{"compound": "MnTe", "space_group": "Fm-3m", "system": "+1% biaxial strain in the (111) plane", "method": "SevenNet-0 (machine-learned potential)", "remark": "not the ground state", "energy relative to the unstrained cell [meV/atom]": 0.941, "mean in-plane stress, positive in tension [GPa]": 0.640}
{"compound": "ordered Mg0.5Zn0.5O", "space_group": "R-3m", "system": "-1.5% uniaxial strain along [11-20]", "method": "PET-OMat-S (machine-learned potential)", "energy relative to the unstrained cell [meV/atom]": 1.626, "uniaxial stress, positive in tension [GPa]": -3.527}
{"compound": "GaAl3N4", "space_group": "P-43m", "system": "at 4 GPa", "expt.": "Al0.75Ga0.25N (alloy, wurtzite, P63mc): band gap 5.25 eV (film, 300 K, deep-UV photoluminescence)", "method": "GW (G0W0@PBE)", "theoretical smallest direct gap [eV]": 4.798}
{"compound": "ordered In0.5Ga0.5S", "space_group": "P3m1", "method": "DFT-LDA", "theoretical smallest direct gap [eV]": 0.817}
{"compound": "Hf3ZrNb2N6", "space_group": "P3m1", "system": "+1.2% biaxial strain in the (0001) plane", "method": "r2SCAN meta-GGA", "strain normal to the (0001) plane [%]": -1.079}
{"compound": "WNb2", "space_group": "Fmmm", "method": "DFT (PBEsol)", "volume [Å³ per atom]": 16.8}
{"compound": "ordered Mg0.25Zn0.75O", "space_group": "P-4m2", "system": "+4.5% uniaxial strain along [110]", "method": "DFT (PBEsol)", "lattice constant a [Å]": 3.277, "lattice constant c [Å]": 8.846, "density [g/cm³]": 4.980, "mean distance to the nearest neighbour [Å]": 1.976, "shortest distance from O to its first shell of neighbours [Å]": 1.974, "longest distance from O to its first shell of neighbours [Å]": 1.980}
{"compound": "TaVMo2Se8", "space_group": "P-6m2", "method": "optB88-vdW", "magnetic moment [μB per atom]": 0.08}